| Crystal | Space group | Method | Remark | Result | expt. |
|---|---|---|---|---|---|
| BaF2 (barium fluoride) | P4/nmm, No. 129 | DFT-HSE06 | - | calculated E_g (direct) 8.43 eV | BaF2 (Fm-3m): smallest direct gap = 11.0 eV (far-UV reflectance) |
| MgCl2 (magnesium chloride) | Pnma, No. 62 | DFT-HSE06 | - | calculated E_g (direct) 6.70 eV | MgCl2 (R-3m): band gap = 9.2 eV |
| NiRaO3 | P6_3/mmc, No. 194 | DFT-r2SCAN | - | calculated E_g (direct) 1.65 eV | - |
| Sn4SrCs2Se10 | P1, No. 1 | DFT-HSE06 | - | calculated E_g (direct) 2.21 eV | - |
| K2SbBrCl5 | P-1 | HSEsol | - | calculated E_g (direct) 1.09 eV; ρ 2.77 g cm⁻³ | - |
| NiMg4S5 | R-3m, No. 166 | DFT-HSE06 | - | calculated E_g (direct) 3.17 eV | - |
| Li3Ga3B4O12 | I-43d, No. 220 | DFT-r2SCAN | - | calculated E_g (direct) 4.72 eV | - |
| CeCs2At6 | I4/m, No. 87 | DFT-HSE06 | - | calculated E_g (direct) 1.55 eV | - |
| PtPbS3 | Pnma, No. 62 | DFT-HSE06 | - | calculated E_g (direct) 1.23 eV | - |
| CaCuO2 | Cmmm | DFT-r2SCAN | - | calculated E_g (direct) 1.19 eV | - |
| CdCa2Sb2 | Pnma, No. 62 | DFT-HSE06 | - | calculated E_g (direct) 0.77 eV | - |
| SnCu2Cl6 | R-3, No. 148 | DFT-HSE06 | - | calculated E_g (direct) 2.31 eV; ρ 3.09 g cm⁻³; decomposition energy (negative if stable) 12 meV/atom | - |
| AlBiO3 | Cm, No. 8 | DFT-HSE06 | - | calculated E_g (direct) 3.59 eV | - |
| chalcopyrite zinc silicon arsenide | - | DFT-HSE06 | - | calculated E_g (direct) 1.77 eV | smallest direct gap = 2.12 eV (chalcopyrite, 300 K, A transition, pseudodirect material) |
| orthorhombic AlFeO3 | - | r2SCAN+U | - | calculated E_g (direct) 2.74 eV | - |
| BaYO4B | P-6, No. 174 | DFT-HSE06 | - | calculated E_g (direct) 5.54 eV | - |
| GaLuBa2O5 | Cmcm, No. 63 | DFT-HSE06 | - | calculated E_g (direct) 4.57 eV; ρ 6.80 g cm⁻³; decomposition energy (negative if stable) -10 meV/atom | - |
| beta-scandium oxyhydroxide | - | DFT-HSE06 | - | calculated E_g (direct) 6.46 eV; ρ 3.42 g cm⁻³; decomposition energy (negative if stable) 19 meV/atom | ScO(OH) (orthorhombic, Cmcm): density = 3020 kg/m³ |
| Al2Se3 (aluminum selenide) | Cmc2_1, No. 36 | DFT-HSE06 | - | calculated E_g (direct) 3.20 eV; ρ 3.88 g cm⁻³ | Al2Se3 (defect wurtzite, P63mc): band gap = 3.1 eV (300 K), density = 3.91 g/cm³ |
| RbMnTi2O6 | C2/m | r2SCAN+U+rVV10 | - | calculated E_g (direct) 1.73 eV | - |
| sphalerite zinc telluride | - | DFT-HSE06 | - | calculated E_g (direct) 2.24 eV | band gap = 2.26 eV (cubic, 300 K) |
| KNi2O4 | P21/m | r2SCAN+rVV10 | - | calculated E_g (direct) 0.29 eV | - |
| DyI3 (dysprosium iodide) | P-31m, No. 162 | DFT-HSE06 | 4f levels left out | calculated E_g (direct) 3.76 eV | - |
| AgAlTe2 (silver aluminum telluride) | P-4m2, No. 115 | DFT-HSE06 | - | calculated E_g (direct) 1.43 eV | AgAlTe2 (I-42d): band gap = 2.3 eV |
| ZnCu2SiTe4 | Pc, No. 7 | DFT-HSE06 | - | calculated E_g (direct) 1.56 eV | ZnCu2SiTe4 (stannite, I-42m): band gap = 1.47 eV (300 K, direct) |
| KB5C | P4mm, No. 99 | DFT-PBE | - | calculated E_g (direct) 1.09 eV | - |
| KSiF5·H2O | Cmme, No. 67 | DFT-HSE06 | - | calculated E_g (direct) 9.22 eV | - |
| BaSrRe2O6 | P4/mmm | DFT-r2SCAN | - | calculated E_g (direct) 1.59 eV | - |
| Pt3TeBr4Cl2 | Pm, No. 6 | DFT-HSE06 | - | calculated E_g (direct) 2.06 eV | - |
| HgBiO2I | P2_1/m, No. 11 | DFT-HSE06 | - | calculated E_g (direct) 2.94 eV; ρ 7.41 g cm⁻³; decomposition energy (negative if stable) 10 meV/atom | - |
| spinel manganese dioxide | - | B3LYP | - | calculated E_g (direct) 3.81 eV; ρ 4.35 g cm⁻³ | MnO2 (phase not stated): density = 5 g/cm³ (298 K); MnO2 (β, P42/mnm): band gap = 0.26 eV |
| ZnGeF6 | R3 | DFT-HSE06 | - | calculated E_g (direct) 7.31 eV; ρ 4.41 g cm⁻³; decomposition energy (negative if stable) 16 meV/atom | - |